Simulation summary

We ran MACE-MPA-0+D3(BJ) (machine-learned potential) on monoclinic Sb4Se4TeS [P2/m, No. 10] and found that its volume is 27 Å³/atom.
When rhombohedral ordered InAs0.75Sb0.25 [R3m, No. 160] is calculated with GFN1-xTB (tight binding), the volume is 30 Å³/atom.
We ran PET-OMat-S (machine-learned potential) on BaIr2P2 [I4/mmm] and found that its volume is 20 Å³/atom. Measurements on it find a volume of 19.58 Å³/atom (diffraction).
When rhombohedral RaSrSe2 [R-3m, No. 166] is calculated with r2SCAN+SOC, the volume is 35 Å³/atom.
We ran SevenNet-0+D3(BJ) (machine-learned potential) on trigonal Ge3Ga3Sb3SeS2 [P31m, No. 157] and found that its volume is 25 Å³/atom.
When CdO [I4/m] (+2.4% uniaxial strain along [100]) is calculated with PET-OMAD-S (machine-learned potential), the volume is 19 Å³/atom. Experimentally, unstrained CdO (Fm-3m) has a volume of 12.95 Å³/atom (diffraction).
When orthorhombic KAuSe [Cmcm, No. 63] is calculated with DFT-PBEsol, the volume is 29 Å³/atom. Experiment gives it a volume of 29.27 Å³/atom (diffraction).
We ran DFT-PBEsol on monoclinic Fe2Pt3Mn [C2/m, No. 12] (remark: not the ground state) and found that its volume is 14 Å³/atom.
When tetragonal TiPtPd [P4/nmm, No. 129] is calculated with DFT-PBEsol, the volume is 15 Å³/atom.
We ran PBEsol+D3(BJ) on tetragonal ordered Mg0.25Hg0.75Te [P-4m2, No. 115] and found that its volume is 33 Å³/atom.
We ran DFT (LDA) on tetragonal BaPdSiGe2 [I4mm, No. 107] (+3% biaxial strain in the (100) plane) and found that its volume is 21 Å³/atom.
We ran DFT-PBEsol on cubic Mg3Sr [Fm-3m, No. 225] and found that its volume is 28 Å³/atom.
We ran optPBE-vdW on monoclinic RbPS2 [Cc, No. 9] and found that its volume is 31 Å³/atom.
When NbMoB2 [Amm2] is calculated with optB88-vdW, the volume is 11 Å³/atom.
We ran PET-OMat-S (machine-learned potential) on rhombohedral Mg2Zn3SSe4 [R3m, No. 160] (-1.6% biaxial strain in the (10-10) plane) and found that its volume is 24 Å³/atom.
When trigonal Be2PbS3 [P-3m1, No. 164] is calculated with WC, the volume is 16 Å³/atom.